perovskite strontium chromite; r²SCAN+U; largest atomic moment: 1.72 μB; magnetisation: 0.00 T; size of the spin polarisation at Fermi level: 0.00 %; lead of parallel spins over the best other order: -44 meV per magnetic atom [experiment: SrCrO3 (tetragonal perovskite, P4/mmm): ordered moment = 0.8 μB (for Cr, minority tetragonal phase)]
AgTcO₃ (F4̄3m); DFT-r2SCAN; largest atomic moment: 1.10 μB; magnetisation: 0.00 T; size of the spin polarisation at Fermi level: 0.00 %; lead of parallel spins over the best other order: -8.9 meV per magnetic atom
NaBi₄S₇ (P3̄m1); r²SCAN+rVV10 (remark: the magnetic order is undecided); largest atomic moment: 0.16 μB; magnetisation: 0.03 T; size of the spin polarisation at Fermi level: 13 %; lead of parallel spins over the best other order: 0.0 meV per magnetic atom
Ni(HF₂)₃ (P1̄); r²SCAN+U (remark: the magnetic order is undecided); largest atomic moment: 0.91 μB; magnetisation: 0.00 T; lead of parallel spins over the best other order: 0.0 meV per magnetic atom
clinopyroxene CaNiGe₂O₆; r²SCAN+U; largest atomic moment: 1.72 μB; magnetisation: 0.00 T; lead of parallel spins over the best other order: -3 meV per magnetic atom [experiment: ordered moment = 2.09 μB (for Ni, 1.4 K, neutron powder diffraction)]
TaFeAl (Imma); DFT-r2SCAN; largest atomic moment: 2.25 μB; magnetisation: 0.00 T; size of the spin polarisation at Fermi level: 0.00 %; lead of parallel spins over the best other order: -17 meV per magnetic atom
CsCu₆O₈ (Pmmm); DFT-r2SCAN (remark: the magnetic order is undecided); largest atomic moment: 0.49 μB; magnetisation: 0.00 T; size of the spin polarisation at Fermi level: 0.00 %; lead of parallel spins over the best other order: -18 meV per magnetic atom
T′-lanthanum cuprate (I4/mmm); r²SCAN+U; largest atomic moment: 0.56 μB; magnetisation: 0.00 T; lead of parallel spins over the best other order: -153 meV per magnetic atom [experiment: La2CuO4 (Cmce): ordered moment = 0.48 μB (for Cu, antiferromagnetic Néel state)]